First-principles data

compound & symmetry & case & functional & remark & result & experiment \\
\hline
Sn2SiS6 & - & nanosheet & r2SCAN meta-GGA & - & EA 5.24 eV & - \\
IrRh & P4/mmm & -2.25% biaxial strain in the (001) plane & DFT (PBE) & - & lowest zone-centre optic mode frequency (negative when imaginary) 162.9 cm⁻¹ & - \\
Sb2POBr & P4/nmm & - & DFT-LDA & - & calculated energy band gap 0.00 eV & - \\
ordered Hg0.5Zn0.5S & Cm & +1.6% biaxial strain in the (001) plane & DFT (PBE) & - & direction-averaged hole mass mh (harmonic mean) 0.175 m0; ΔE vs. the undeformed cell 2.748 meV/atom; mean in-plane stress σ∥ (positive = tensile) 1.216 GPa & - \\
BaSrHf2O6 & Imm2 & - & DFT (PBE) & doubtful & V/N 14.3 A^3/atom & - \\
1T-PdSe2 & P-3m1 & at 3 GPa & DFT (PBEsol) & - & near-Fermi-level density of states (DOS, window half-width ≈ 0.2 eV) 0.428 states/eV per atom & - \\
KInClBr & P4mm & - & MACE-MPA-0 (machine-learned potential) & without LO-TO splitting & ω_max(Γ) 127 cm⁻¹ & - \\
ordered Hf0.25Zr0.75O2 & P-4m2 & - & DFT (PBEsol) & - & electron band mass 0.83 m0 & - \\
beta-NaFeO2-type MgSiN2 & - & +2.4% biaxial strain in the (010) plane, other dimensions held & PET-OMat-S (machine-learned potential) & - & ΔE vs. the undeformed cell 14.35 meV/atom; mean in-plane stress σ∥ (positive = tensile) 8.491 GPa & - \\
Pt3NiTe4 & R3m & - & rev-vdW-DF2 & - & V/N 22.3 A^3/atom & - \\
K2Ca2AsSb & P4mm & - & PET-OMAD-S (machine-learned potential) & - & elastic stiffness coefficient c44 6.70 GPa; νH 0.286; aggregate compressional wave velocity VP 3.458 km/s; polycrystalline transverse sound velocity 1.893 km/s; θD from elastic constants 191.8 K & - \\
Rb2SbBr6 & Fm-3m & -3% biaxial strain in the (001) plane & MACE-MPA-0 (machine-learned potential) & - & V/N 36.2 A^3/atom & unstrained Rb2SbBr6 (I41/amd): volume = 34.54 Å³/atom (diffraction) \\
ordered In0.6Al0.4P & R3m & +2.4% biaxial strain in the (0001) plane & DFT (PBE) & - & direction-averaged hole mass mh (harmonic mean) 0.198 m0; ΔE vs. the undeformed cell 12.03 meV/atom; mean in-plane stress σ∥ (positive = tensile) 3.235 GPa & - \\
GaAl3AsSb3 & Cm & +2% biaxial strain in the (100) plane & GLLB-SC & - & electron band mass 0.08 m0 & - \\
MnCoPt & I4mm & on the lattice of MnCoNi & r2SCAN meta-GGA & - & near-Fermi-level density of states (DOS, window half-width ≈ 0.4 eV) 0.925 states/eV per atom; maximum local spin moment 2.657 μB & - \\
Hg2STe & P-4m2 & - & DFT (PBEsol) & - & heat of formation -0.14 eV per atom & - \\
HfWO5 & Pm & +2.25% uniaxial strain along [100] & DFT (PBE) & - & V/N 14.2 A^3/atom & - \\
Ag3CuAl8 & C222 & -0.8% biaxial strain in the (001) plane & EAM (force field) & - & ΔE vs. the undeformed cell 0.366 meV/atom; mean in-plane stress σ∥ (positive = tensile) -0.398 GPa & - \\
CaMg2N2 & P-3m1 & - & DFT (PBE) & - & V/N 13.4 A^3/atom & - \\
TiPdSi2 & Pmc21 & - & PET-OMat-S (machine-learned potential) & - & V/N 15.0 A^3/atom & - \\
TaVCN & R3m & - & SCAN & - & calculated energy band gap 0.00 eV & - \\
In2Ga2SSe3 & - & nanosheet, +0.75% biaxial strain in its plane & HSE06@PBE & doubtful & IP 6.39 eV & - \\
famatinite-type Cu3AsSe4 & - & -0.75% uniaxial strain along [001] & DFT (PBEsol) & - & average transverse strain 0.292 % & - \\
MgMn3Se4 & P-4m2 & - & HSE06 hybrid DFT & - & calculated energy band gap 3.30 eV & - \\